Bi3Rh [Im-3, cubic] was studied in r2SCAN+rVV10, where its formation enthalpy equals -0.17 eV/atom.
P2Pd [C2/c, monoclinic] was studied in HSE06 with spin-orbit coupling where it matters, at 300 K, where its density of states effective mass of holes calculated with the HSE06 hybrid functional equals 2.94 m_0.
Within r2SCAN+U, MnO4P [C2/c, monoclinic] is found to have a largest local moment of 3.32 μB, a μ_0M_s of 0.70 T and a min(E_non-FM) − E_FM of 5 meV per magnetic atom.
GaTe [R3m, rhombohedral] was studied in HSE06+D3, where its calculated min. direct gap equals 1.33 eV and its density equals 5.71 g/cm3. In the lab, GaTe (P63/mmc) shows a smallest direct gap of 1.45 eV (film, optical transmission). In the lab, GaTe (monoclinic, C2/m) shows a density of 5.44 g/cm³.
As4MnNi4O26Re2Te [P3, trigonal] was studied in r2SCAN+U+rVV10, where its shear modulus equals 62 GPa and its E equals 153 GPa.
Within r²SCAN, IrO5Sr2 [R3, rhombohedral] (remark: the magnetic order is undecided) is found to have a magnetic moment per atom of 0.00 μB/atom.
Within r²SCAN, CrO6TeTl [P-31c, trigonal] is found to have a magnetic moment per atom of 0.00 μB/atom.
Within r2SCAN+rVV10, Se32Sn30TcTl [P1, triclinic] is found to have a calculated bandgap of 0.69 eV.